DFT (LDA) gives GaIn<sub>2</sub>AsSb<sub>2</sub> (Pmn2<sub>1</sub>) (+1.2% uniaxial strain along [100]) a strain energy of 0.976 meV/atom and a uniaxial stress (+ tensile, − compressive) of 0.868 GPa.
DFT (LDA) gives intermetallic YCu<sub>4</sub>In (F-43m) a formation energy from the elements of -0.31 eV per atom.
DFT-PBE predicts that B2 LaMg (Pm-3m) has a volume per atom of 31.3 Å^3/atom. When LaMg (Pm-3m) is measured, the volume is 31.17 Å³/atom (diffraction).
rigid-ion Morse (force field) predicts that cubic BaTiO3 (Pm-3m) (-4.5% biaxial strain in the (110) plane) has a strain energy of 62.18 meV/atom and an average in-plane stress (σ<sub>xx</sub> + σ<sub>yy</sub>)/2 (tensile > 0) of -18.43 GPa.
PET-OMAD-S (machine-learned potential) predicts that TiNi (P4/nmm) (+2% biaxial strain in the (001) plane) has a strain energy of 6.682 meV/atom and an average in-plane stress (σ<sub>xx</sub> + σ<sub>yy</sub>)/2 (tensile > 0) of 3.998 GPa.
DFT-r2SCAN gives La4InSnGe4 (P4/m) a formation energy from the elements of -0.87 eV per atom.
MACE-MPA-0 (machine-learned potential) gives Co<sub>3</sub>NiSi<sub>8</sub> (cobalt nickel silicide) (Cmmm) (-3% biaxial strain in the (001) plane) a volume per atom of 12.6 Å^3/atom.
PET-OMAD-S (machine-learned potential) predicts that InGaAlAs<sub>3</sub> (indium gallium aluminum arsenide) (Cm) (Cm order with 71% unlike pairs) has a volume per atom of 24.5 Å^3/atom.